{"formula": "AsGa3P2", "sg": "P3m1, no. 156", "case": "-0.75% biaxial strain in the (0001) plane", "xc": "DFT (PBEsol)", "volume per atom [Å3/atom]": 20.7}
{"formula": "Cd4HgS3Te2", "sg": "R3m, no. 160", "xc": "HISS", "volume per atom [Å3/atom]": 28.7}
{"formula": "Cs2H2SeS", "sg": "Pm", "xc": "DFT (LDA)", "volume per atom [Å3/atom]": 28.4}
{"formula": "CSi", "sg": "P-6m2, no. 187", "case": "+1% uniaxial strain along [11-20]", "xc": "rev-vdW-DF2", "volume per atom [Å3/atom]": 13.9, "measured": "unstrained CSi (24-layer polytype, R3m): volume = 10.37 Å³/atom (diffraction)"}
{"formula": "NiPt5Cu4Ga2", "sg": "C2/m", "xc": "HSEsol", "volume per atom [Å3/atom]": 13.1}
{"formula": "B31 NiSi", "case": "+1.5% uniaxial strain along [010]", "xc": "hybrid DFT (HSE06)", "volume per atom [Å3/atom]": 11.8, "measured": "unstrained NiSi (Pnma): volume = 12.15 Å³/atom (diffraction)"}
{"formula": "CoSn2", "sg": "I4/mcm, no. 140", "xc": "SevenNet-0 (machine-learned potential)", "volume per atom [Å3/atom]": 18.6, "measured": "volume = 18.42 Å³/atom (diffraction)"}
{"formula": "Br3ClH3I2Li3", "sg": "Cm, no. 8", "case": "-0.5% biaxial strain in the (001) plane", "xc": "DFT (r2SCAN)", "volume per atom [Å3/atom]": 25.7}
{"formula": "Cd3STe3Zn", "sg": "R3m, no. 160", "xc": "DFT (LDA)", "volume per atom [Å3/atom]": 29.6}
{"formula": "Ga4S2SeTe", "sg": "R3m, no. 160", "xc": "PET-MAD-S 1.6+D3(BJ) (machine-learned potential)", "volume per atom [Å3/atom]": 24.2}
{"formula": "ScReNi4", "sg": "F-43m", "xc": "MACE-MPA-0 (machine-learned potential)", "volume per atom [Å3/atom]": 12.9}
{"formula": "Ag2BaSn2", "sg": "Fmmm, no. 69", "xc": "DFT (r2SCAN)", "volume per atom [Å3/atom]": 27.0, "measured": "Ag2BaSn2 (I4/mmm): volume = 26.26 Å³/atom (diffraction)"}
{"formula": "In2Ga4NP4As", "sg": "P1", "xc": "PET-OMAD-S+D3(BJ) (machine-learned potential)", "volume per atom [Å3/atom]": 19.8}
{"formula": "antiperovskite Ca3OSn", "case": "-4.5% uniaxial strain along [111]", "xc": "DFT (PBEsol)", "volume per atom [Å3/atom]": 21.2, "measured": "unstrained Ca3OSn (Pm-3m): volume = 22.59 Å³/atom (diffraction)"}
{"formula": "GaHfV", "sg": "Imma, no. 74", "xc": "DFT (r2SCAN)", "volume per atom [Å3/atom]": 16.4}
{"formula": "Cu2HfZr3", "sg": "P4mm, no. 99", "xc": "PET-OMat-S (machine-learned potential)", "volume per atom [Å3/atom]": 19.2}
{"formula": "Au3SnBi2", "sg": "I4/mmm", "xc": "r2SCAN+SOC", "volume per atom [Å3/atom]": 24.8}
{"formula": "F6NaRbZn", "sg": "P312, no. 149", "xc": "PET-MAD-S 1.6 (machine-learned potential)", "volume per atom [Å3/atom]": 17.6}
{"formula": "Mn2B", "sg": "I4/mcm", "xc": "DFT (PBEsol)", "volume per atom [Å3/atom]": 8.5, "measured": "volume = 9.29 Å³/atom (diffraction)"}
{"formula": "Ba4Cd2BiAsSb2", "sg": "Pm", "xc": "DFT (r2SCAN)", "volume per atom [Å3/atom]": 37.1}
{"formula": "Au3Ag2", "sg": "C2/m", "xc": "WC", "volume per atom [Å3/atom]": 17.2}
{"formula": "Ta3Al5", "sg": "Pmmm", "xc": "MACE-MPA-0 (machine-learned potential)", "volume per atom [Å3/atom]": 16.2}
{"formula": "MgSe2Zn", "sg": "P-4m2, no. 115", "case": "at 6 GPa", "xc": "DFT (PBEsol)", "volume per atom [Å3/atom]": 22.2}
{"formula": "Ba2Ru", "sg": "P6_3mc, no. 186", "xc": "DFT (r2SCAN)", "volume per atom [Å3/atom]": 36.8}
{"formula": "CuInNi2", "sg": "I4/mmm, no. 139", "xc": "SevenNet-0 (machine-learned potential)", "volume per atom [Å3/atom]": 13.2}
{"formula": "C2HfSi", "sg": "Pmc2_1, no. 26", "case": "-2.4% biaxial strain in the (001) plane", "xc": "PET-OMAD-S (machine-learned potential)", "volume per atom [Å3/atom]": 12.2}
{"formula": "CH5NO2", "sg": "Pc, no. 7", "case": "at 4 GPa", "xc": "HSE06+D3(BJ)", "volume per atom [Å3/atom]": 7.4}
{"formula": "S3Se3Sn2Ti", "sg": "P3m1, no. 156", "case": "at 0.5 GPa", "xc": "r2SCAN+rVV10", "volume per atom [Å3/atom]": 23.1}
{"formula": "BaSr3Zn4In4", "sg": "Pm", "xc": "BEEF-vdW", "volume per atom [Å3/atom]": 29.0}
{"formula": "C2Mo3", "sg": "R-3c, no. 167", "xc": "r2SCAN+SOC", "volume per atom [Å3/atom]": 11.7}
{"formula": "CaMgSe2", "sg": "R-3m, no. 166", "xc": "DFT (PBEsol)", "volume per atom [Å3/atom]": 22.7}
{"formula": "InScAl3N5", "sg": "R3m", "case": "+1.2% uniaxial strain along [0001]", "xc": "r2SCAN+D3(BJ)+SOC", "volume per atom [Å3/atom]": 12.2}